DFT results

Si (Fd-3m), hydrostatic pressure fixed at 4 GPa; r²SCAN; a-axis lattice constant 5.372 Å
ZB ZnO containing 16.7% lithium and 16.7% boron (cation basis), relaxed lattice parameters and positions (zero stress), one Zn32Li8B8O48 SQS, no configurational averaging; r²SCAN+rVV10 (remark: not checked against measurements); unit-cell parameter a 4.389 Å
periodic (110) heterostructure of rutile-structured TiO2 and GeO2, 1 and 1 cation planes in turn, stress-free, space group Pmm2, the ideal rutile cell's axes a ≤ b; GGA-PBEsol (remark: not checked against measurements); cell parameter a 4.529 Å; unit-cell dimension b 4.529 Å; c-axis lattice constant 2.901 Å; volume per f.u. 29.75 Å^3; greatest deviation of any interaxial angle from 90° 0.1 degrees
FE-phase HfO2 (Pca21) with [Al] = 12.5% of cation sites, compensating [V_O] = 3.12% of O sites and the dopants filling consecutive cation c-planes one by one, fully relaxed Hf28Al4O62 supercell; HSE (remark: not checked against measurements); unit-cell parameter a 5.249 Å; cell length b 5.004 Å; c-axis lattice parameter 5.032 Å
SrHfO3 (perovskite, 8 f.u.) with 1 Ga-for-Hf and 1 Nb-for-Hf substitutions, most stable configuration found, fully relaxed, P-1 symmetry, pseudocubic a ≤ b ≤ c; DFT-LDA (remark: not checked against measurements); cell parameter a 4.001 Å; unit-cell dimension b 4.004 Å; c-axis lattice constant 4.009 Å; volume per f.u. 64.23 Å^3; average cation–anion–cation bond angle between linked octahedra 158.0 degrees; greatest deviation of any interaxial angle from 90° 0.2 degrees
perovskite modification of BaSnO3, pseudomorphic (111) layer, equibiaxial strain 0%, crystal symmetry R-3c, pseudocubic axis convention a ≤ b ≤ c; GGA-PBEsol (remark: not checked against measurements; its symmetry isn't settled); cell parameter a 4.121 Å; unit-cell dimension b 4.121 Å; c-axis lattice constant 4.122 Å; volume per f.u. 70.01 Å^3; average cation–anion–cation bond angle between linked octahedra 174.5 degrees
boron-doped wurtzite Al0.67Sc0.33N (16.7% of cation sites), (0001) film, biaxial strain ε = -2%, one quasi-random cation arrangement in an Al24Sc16B8N48 cell; DFT-LDA (remark: not checked against measurements); unit-cell parameter a 3.135 Å; c-axis lattice parameter 4.884 Å
polar orthorhombic (Pca21) ZrO2 with Te on 12.5% of the cation sites, stress-free, one quasi-random Zr28Te4O64 cell; r²SCAN (remark: not checked against measurements); unit-cell parameter a 5.341 Å; cell length b 5.103 Å; c-axis lattice parameter 5.111 Å
ZB GaN containing 4.17% calcium and 4.17% silicon (cation basis), relaxed lattice parameters and positions (zero stress), one Ga44Ca2Si2N48 SQS, no configurational averaging; DFT-LDA (remark: not checked against measurements); unit-cell parameter a 4.471 Å
polar orthorhombic (Pca21) ZrO2 with Y on 12.5% of the cation sites and Mo on 6.25% of the cation sites, stress-free, one quasi-random Zr26Y4Mo2O64 cell; GGA-PBEsol (remark: not checked against measurements); unit-cell parameter a 5.291 Å; cell length b 5.082 Å; c-axis lattice parameter 5.098 Å
B1-phase GaN with In occupying 16.7% of cation sites, relaxed lattice parameters and positions (zero stress), one Ga40In8N48 SQS, no configurational averaging; r²SCAN (remark: not checked against measurements); unit-cell parameter a 4.320 Å
ZrO2, polar orthorhombic phase (Pca21), +2% biaxial strain in the (001) plane of the film; r²SCAN+rVV10 (remark: not checked against measurements); unit-cell parameter a 5.376 Å; cell length b 5.162 Å; c-axis lattice parameter 5.025 Å
indium-doped wurtzite GaN (33.3% of cation sites), (0001) film, biaxial strain ε = +3%, one quasi-random cation arrangement in a Ga32In16N48 cell; DFT-LDA (remark: not checked against measurements); unit-cell parameter a 3.366 Å; c-axis lattice parameter 5.216 Å
wurtzite AlN with Mg on 8.33% of the cation sites and Zr on 8.33% of the cation sites, (0001) film at -3% biaxial strain, one quasi-random Al40Mg4Zr4N48 cell; r²SCAN (remark: not checked against measurements); unit-cell parameter a 3.083 Å; c-axis lattice parameter 5.117 Å
wurtzite AlN with In on 33.3% of the cation sites, (0001) film at +2% biaxial strain, one quasi-random Al32In16N48 cell; DFT-LDA (remark: not checked against measurements); unit-cell parameter a 3.284 Å; c-axis lattice parameter 5.126 Å
BaTiO3 (perovskite, 8 f.u.) with 1 Y-for-Ti and 1 Ta-for-Ti substitutions, stress-free monoclinic Cm phase, most stable ordering found, pseudocubic frame with a ≤ b ≤ c; GGA-PBEsol (remark: not checked against measurements); cell parameter a 4.026 Å; unit-cell dimension b 4.026 Å; c-axis lattice constant 4.131 Å; volume per f.u. 66.95 Å^3; average cation–anion–cation bond angle between linked octahedra 171.6 degrees; greatest deviation of any interaxial angle from 90° 0.2 degrees
rock salt AlN with Si on 12.5% of the cation sites and compensating vacancies on 4.17% of the cation sites, stress-free, one quasi-random Al40Si6N48 cell; r²SCAN (remark: not checked against measurements); unit-cell parameter a 4.018 Å
layered hexagonal (held flat) GaN, clamped to the wurtzite phase's (0001) plane at 0% biaxial strain; r²SCAN+rVV10 (remark: not checked against measurements); unit-cell parameter a 3.177 Å; c-axis lattice parameter 5.052 Å
rock-salt phase of GaN containing 8.33 at.% Mg (cation basis) and 8.33 at.% O (anion basis), relaxed lattice parameters and positions (zero stress), one Ga44Mg4N44O4 SQS, no configurational averaging; r²SCAN+rVV10 (remark: not checked against measurements); unit-cell parameter a 4.216 Å
anatase TiO2 supercell of 12 formula units containing 4 Ta substituted for Ti and 1 Ti vacancy, relaxed to zero stress, lowest-energy configuration sampled, SG P1, axes as in ideal anatase, a ≤ b; r²SCAN+rVV10 (remark: not checked against measurements); cell parameter a 3.836 Å; unit-cell dimension b 3.853 Å; c-axis lattice constant 9.504 Å; volume per f.u. 35.12 Å^3; greatest deviation of any interaxial angle from 90° 0.2 degrees
gallium-doped wurtzite Al0.75Sc0.25N (8.33% of cation sites), (0001) film, biaxial strain ε = 0%, one quasi-random cation arrangement in an Al32Sc12Ga4N48 cell; GGA-PBEsol (remark: not checked against measurements); unit-cell parameter a 3.229 Å; c-axis lattice parameter 5.021 Å
L12 Ir3Ta (Pm-3m); RPBE; a-axis lattice constant 3.940 Å [measured: a = 3.886 Å (diffraction)]
polar orthorhombic (Pca21) HfO2 with Ba on 3.12% of the cation sites and compensating vacancies on 1.56% of the O sites, (111) film at +3% biaxial strain, one quasi-random Hf31BaO63 cell; r²SCAN+rVV10 (remark: not checked against measurements); unit-cell parameter a 5.328 Å; cell length b 5.085 Å; c-axis lattice parameter 5.118 Å
perovskite modification of SrZrO3, (110)-oriented film under +2% biaxial strain, Pnma phase, pseudocubic axes with a ≤ b; DFT-LDA (remark: not checked against measurements); cell parameter a 4.057 Å; unit-cell dimension b 4.057 Å; c-axis lattice constant 4.136 Å; volume per f.u. 68.04 Å^3; average cation–anion–cation bond angle between linked octahedra 154.6 degrees; greatest deviation of any interaxial angle from 90° 2.3 degrees
w-Al0.75Sc0.25N with Mg at 12.5% of the metal sites and charge-balancing vacancies at 4.17% of the N sites, relaxed lattice parameters and positions (zero stress), one Al30Sc12Mg6N46 SQS, no configurational averaging; GGA-PBEsol (remark: not checked against measurements); unit-cell parameter a 3.279 Å; c-axis lattice parameter 4.984 Å
wurtzite GaN with B on 16.7% of the cation sites, (0001) film at +1% biaxial strain, one quasi-random Ga40B8N48 cell; r²SCAN (remark: not checked against measurements); unit-cell parameter a 3.107 Å; c-axis lattice parameter 5.026 Å
yttrium-doped wurtzite Al0.83Sc0.17N (16.7% of cation sites), relaxed lattice parameters and positions (zero stress), one Al32Sc8Y8N48 SQS, no configurational averaging; GGA-PBEsol (remark: not checked against measurements); unit-cell parameter a 3.312 Å; c-axis lattice parameter 5.060 Å
anatase polymorph of TiO2 with substitution of 1 Ti by Dy and 1 O by F in every 8 formula units, lowest in energy of the configurations sampled, Cm structure relaxed to zero stress, undistorted anatase axes a ≤ b; r²SCAN+rVV10 (remark: not checked against measurements; the anatase cell is probably only metastable); cell parameter a 3.775 Å; unit-cell dimension b 3.817 Å; c-axis lattice constant 10.036 Å; volume per f.u. 36.14 Å^3; greatest deviation of any interaxial angle from 90° 0.6 degrees
InNZr2 (P63/mmc); r²SCAN; a-axis lattice constant 3.292 Å; c-axis lattice parameter 14.903 Å [measured: a = 3.27, c = 14.83 Å (MAX phase)]
NTa2 (P-3m1); RPBE; a-axis lattice constant 3.115 Å; c-axis lattice parameter 4.909 Å [measured: a = 3.048, c = 4.918 Å (Mo2C type, pseudohexagonal)]
boron-doped wurtzite GaN (8.33% of cation sites), (0001) film, biaxial strain ε = +1%, one quasi-random cation arrangement in a Ga44B4N48 cell; r²SCAN (remark: not checked against measurements); unit-cell parameter a 3.163 Å; c-axis lattice parameter 5.079 Å
Ag2AlLi (Fm-3m); r²SCAN; a-axis lattice constant 6.286 Å [measured: a = 6.316 Å (diffraction)]